## ilmenite-type ZnSiO3 in R-3
BEEF-vdW results
cell volume per atom: 9.4 Å³ per atom
expt.: ZnSiO3 (C2/c): volume 11.05 Å³/atom (diffraction)

## TaSi3C4 in #160
GFN1-xTB (tight binding) results
cell volume per atom: 11.9 Å³ per atom

## SnPb2CGe2 in #119
GAM results
cell volume per atom: 29.2 Å³ per atom

## BaCu2AlS4 in I-42m
r²SCAN results
cell volume per atom: 21.0 Å³ per atom

## ordered Si0.5Ge0.5O2 in #1, biaxially strained by +1% in the (100) plane
rigid-ion Morse (force field) results
cell volume per atom: 13.6 Å³ per atom

## BaPdAlGa in #160
SCAN+rVV10 results
cell volume per atom: 24.8 Å³ per atom

## ordered MgS0.25Te0.75 in #8, biaxially strained by +1% in the (001) plane
PBEsol+D3(BJ) results
cell volume per atom: 29.4 Å³ per atom

## Y2SnAlC in P4/mmm
PET-OMat-S (machine-learned potential) results
cell volume per atom: 20.4 Å³ per atom